## YCuOTe (P4/nmm)
r2SCAN+D3(BJ)-ATM results
remark: without LO-TO splitting
top zone-centre optical mode: 496 cm^-1

## Na2CuAg3Cl6 (C2), (100) in-plane biaxial strain of -1.2%
GGA-PBEsol results
remark: without LO-TO splitting
top zone-centre optical mode: 245 cm^-1

## AgAl2O3Br (Cm)
GGA-PBEsol results
remark: without LO-TO splitting
top zone-centre optical mode: 859 cm^-1

## W3Zn2CdMg6 (Fmmm)
PET-OMAD-S (machine-learned potential) results
remark: without LO-TO splitting
top zone-centre optical mode: 357 cm^-1

## LaTaO4 (Cmc21), +2% uniaxial strain along [010]
GGA-PBEsol results
remark: without LO-TO splitting
top zone-centre optical mode: 820 cm^-1
experimental value: unstrained LaTaO4 (P21/c): highest zone-centre phonon 832 cm⁻¹ (polycrystal, 97.5% dense, infrared reflectivity fit)

## YbCu2Si2 (I4/mmm)
GGA-PBEsol results
remark: without LO-TO splitting
top zone-centre optical mode: 434 cm^-1

## AgSbO3 (C2/m)
r²SCAN results
remark: without LO-TO splitting
top zone-centre optical mode: 653 cm^-1

## C15 LaRh2 (Fd-3m)
r²SCAN results
remark: without LO-TO splitting
top zone-centre optical mode: 233 cm^-1

## Li2SiSSe2 (Imm2)
r²SCAN results
remark: without LO-TO splitting
top zone-centre optical mode: 493 cm^-1

## Sc2AlN3 (I4/mmm), pressurized to 4.5 GPa
PET-MAD-S 1.6+D3(BJ) (machine-learned potential) results
remark: without LO-TO splitting
top zone-centre optical mode: 759 cm^-1

## MoRu4Co (R3), -0.8% biaxial strain in the (0001) plane
PET-OMat-S (machine-learned potential) results
remark: without LO-TO splitting
top zone-centre optical mode: 238 cm^-1

## Ti2RuZn (P4/mmm), [001] axis strained by +2%, remaining dimensions unchanged
PET-OMAD-S (machine-learned potential) results
remark: without LO-TO splitting
top zone-centre optical mode: 287 cm^-1